Calculated properties

Formula, Space group, Case, Theory, Calculated band gap Eg [eV], experiment
CsRbPtCl₆, "F4̄3m, cubic", under 8 GPa pressure, HSE06@PBE, 2.7, -
Si₂GeN₄, "P1, triclinic", under uniaxial strain of +1% in the [010] direction, HSE06@PBE, 5.2, -
SnGeSi2O8, Imm2, -, TPSS, 2.7, -
CdCl₂, "R3̄m, rhombohedral", under uniaxial strain of -0.75% in the [11̄00] direction, HSE06@PBE, 4.7, "unstrained CdCl2 (R-3m): band gap = 6.4 eV (single crystal, near-normal-incidence reflectance)"
Co₂Ni₂SnSi₇, "Fmm2, orthorhombic", lattice fixed to that of Co₂Ni₂Si₇Ge, r2SCAN, 0.0, -
In₃NPAs, "Cm, monoclinic", -, PBE+D3, 0.0, -
IrPtSi₄, "P4/mmm, tetragonal", -, PBE, 0.0, -
Mo3InTe3, P63/m, +3% biaxial strain in the (0001) plane, HSE06, 0.0, "unstrained Mo3InTe3 (P63/m): band gap = 0 eV (a metal, no gap)"